Calculations on Sc4S3O3 (C2) with DFT (r2SCAN) yield a hole effective mass m_h* harmonically averaged over directions of 0.700 mₑ, an isotropic shear modulus μ (Hill approximation) of 50.82 GPa, a polycrystalline Young's modulus (Hill) of 130.3 GPa, a Voigt-Reuss-Hill Poisson ratio ν_VRH of 0.282 and a longitudinal wave velocity of the polycrystalline aggregate of 7.306 km s⁻¹.
Calculations on RbScSe2 (R-3m) with DFT-LDA (remark: without LO-TO splitting) yield a maximum zone-center phonon frequency (no LO-TO splitting) of 276 1/cm.
Calculations on AlIn3O4 (Amm2) with PBEsol+D3(BJ)-ATM yield a highest phonon frequency at q = 0 for the cell used in the calculation of 644.8 1/cm and a ΔE_mix vs. I4/mmm InO and I4/mmm AlO of -20.35 meV per atom.
With DFT (r2SCAN), we obtain for La3PAs2 (Immm) a lattice constant a of 4.353 Å, a b lattice parameter of 6.160 Å, a lattice parameter c of 13.06 Å, a mass per unit volume of 5.665 g/cm3 and a ⟨d_NN⟩ of 3.064 Å.
With revPBE0, we obtain for CdHgSeTe (Pmm2) a calculated E_g of 1.20 eV.
Calculations on RhRu (Pm-3m) (in the unit cell of RhAl) with DFT (r2SCAN) yield a ⟨d_NN⟩ of 2.579 Å and a ⟨d_NN⟩ (Ru site, 8-fold coordination) of 2.579 Å.
With rVV10, we obtain for MgAcSiBr (R-3m) (on the lattice of MgAcGeBr) (remark: without LO-TO splitting) a maximum zone-center phonon frequency (no LO-TO splitting) of 304 1/cm.
With DFT (r2SCAN), we obtain for Sn6O (P-31m) a lowest optical-branch frequency at the BZ center (negative for an imaginary mode) of -163.5 1/cm.
With DFT (PBEsol), we obtain for ScPdF6 (P-1) a volume of 14.0 A^3/atom.
With HISS, we obtain for MgZr2N (R-3m) a calculated E_g of 0.00 eV.
Calculations on TiAu4 (I4/m) (uniaxial [100] strain of +1.5%) with hybrid DFT (HSE06) yield a near-Fermi-level density of states (DOS, window half-width ≈ 0.2 eV) of 0.308 states/eV per atom, a strain energy E_s of 0.874 meV per atom and a σ (uniaxial, tension positive) of 1.181 GPa.
As measured, HgTe (F-43m) has a thermal conductivity of 2.5 W/(m K) (300 K). As measured, HgTe (sphalerite, F-43m) has a thermal conductivity of 2 W/(m K) (300 K). With DFT (PBEsol), we obtain for wurtzite HgTe (remark: doubtful) a κ_l,avg (300 K) of 1.585 W/m-K, a lattice contribution to the thermal conductivity normal to the c axis at room temperature of 1.493 W/m-K and a κ_l,avg (300 K, no isotope scattering) of 1.589 W/m-K.